| Crystal | Symmetry | Case | experimental value | Functional | Result |
|---|---|---|---|---|---|
| In3BSb4 | I-42m | - | - | HSE | calculated smallest direct gap 0.500 eV; hole mass (harmonic mean over directions) 0.079 m_e |
| cooperite (platinum(II) sulfide) | - | -4.5% equibiaxial strain in (100) | PtS (tetragonal, B17, P42/mmc): band gap 0.64 eV (polycrystal, thermal gap, p-type) | GGA-PBEsol | calculated smallest direct gap 0.500 eV |
| ordered In0.5Al0.5N | Pmm2 | - | In0.5Al0.5N (alloy, wurtzite, P63mc): optical gap 2.56 eV (film, sputtered on sapphire, degenerate n-type 10^20-10^21 cm-3, Burstein-Moss shifted) | HSE | calculated smallest direct gap 2.025 eV |
| SrPbTeO6 | P312 | - | - | r²SCAN0 | calculated smallest direct gap 4.476 eV |
| Sc3InN4 | Pmmm | - | - | r²SCAN | calculated smallest direct gap 1.127 eV |
| Ba4Ge3O10 | I4/mmm | -1.5% uniaxial strain along [110] | - | HSE | calculated smallest direct gap 2.311 eV; energy relative to the unstrained cell 2.470 meV/atom; uniaxial stress, positive in tension -4.098 GPa |
| ordered Mg0.75Cd0.25O | P-43m | lattice parameters set to Mg3ZnO4 values | - | DD-PBE0 | calculated smallest direct gap 4.989 eV |
| LaTaO4 | Cmc21 | +1% uniaxial strain along [010] | - | rev-vdW-DF2 | calculated smallest direct gap 3.547 eV |
| KMgPCl6 | P312 | +3.6% equibiaxial strain in (10-10) | - | HSE | calculated smallest direct gap 4.195 eV |
| YLu2F3Br6 | C2/m | uniaxially strained by -0.5% along [001] | - | HSE06+D3(BJ) | calculated smallest direct gap 4.994 eV; energy relative to the unstrained cell 0.079 meV/atom; uniaxial stress, positive in tension -0.186 GPa |
| magnesium germanium nitride | R-3m | uniaxially strained by +1% along [11-20] | MgGeN2 (Pna21): band gap 4.28 eV (film, optical transmittance) | GW (G0W0 from PBE) | calculated smallest direct gap 4.085 eV |
| tin disulfide | P42/nmc | - | SnS2 (CdI2 type (C6), P-3m1): smallest direct gap 2.88 eV (direct transition, optical absorption) | rev-vdW-DF2 | calculated smallest direct gap 0.713 eV |
| GaBP2 | P-4m2 | uniaxially strained by +1.6% along [100] | - | r²SCAN | calculated smallest direct gap 0.855 eV |
| CsSiS3 | P-1 | uniaxially strained by +1.5% along [100] | - | GLLB-SC | calculated smallest direct gap 4.336 eV |
| delafossite silver indium oxide | - | -3% axial strain along [11-20] at fixed cross-section | unstrained AgInO2 (3-layer polytype, R-3m): smallest direct gap 3.0 eV (powder, diffuse reflectance) | HSE | calculated smallest direct gap 2.582 eV; energy relative to the unstrained cell 8.033 meV/atom; uniaxial stress, positive in tension -5.956 GPa |
| aluminum monoxycarbide | P-4m2 | +3% equibiaxial strain in (001) | - | r²SCAN+D3(BJ) | calculated smallest direct gap 2.215 eV |